DFT results

monoclinic CuZnSn3P5 in P2_1 by HSE06 → calculated Eg 1.09 eV
NaCl-type thorium monosulphide by r2SCAN → phonon-limited resistivity at 300 K along the most conductive direction (r2SCAN) 11.41 uOhm cm
rhombohedral calcium carbodiimide in R-3m by r2SCAN → average volume per atom 14.6 Å^3/atom [experiment: volume 14.54 Å³/atom (diffraction)]
orthorhombic BaCdTe2 in Pnma by r2SCAN+rVV10 → average volume per atom 36.1 Å^3/atom
Y2O2(SO4) in C2/c by r2SCAN+D4 → theoretical density 4.83 g/cm^3, signed distance to the hull of all other phases (positive above) -75 meV atom⁻¹
BeThB2O6 in Pca21 by HSE06 → calculated Eg 6.53 eV
tetragonal CaMgPb2 in P4/mmm, wavelength: 633, thickness: 10 by PBEsol → smallest principal value of ħω_p 6.32 eV, reflectivity at 633 nm 73 %, −Re(ε)/Im(ε) at a wavelength of 633 nm 1.27, lightness in CIE L*a*b* colour space 85, redness (a*) 3, CIELAB yellow-blue coordinate b* 6
tetragonal HoCuAsF in P4/nmm by r2SCAN (remark: 4f levels left out) → calculated Eg 0.00 eV
orthorhombic Cs3CuPdS4 in Cmcm by r2SCAN → net spin moment 0.00 μB/atom
hexagonal Nb2AuC in P6_3/mmc by r2SCAN → net spin moment 0.00 μB/atom
B2 LuCu by r2SCAN → width of the energy window where the principal components of Re ε differ in sign 0.00 eV, chroma C* 19, lightness in CIE L*a*b* colour space 75, redness (a*) 14, CIELAB yellow-blue coordinate b* 13, smallest principal value of ħω_p 5.71 eV
(H3O)NO3 in R3 by the Bethe-Salpeter equation for an X-ray absorption spectrum (on r2SCAN's bands) → X-ray absorption cross section at the first maximum of the nitrogen K edge from the Bethe–Salpeter equation 7.352 Mb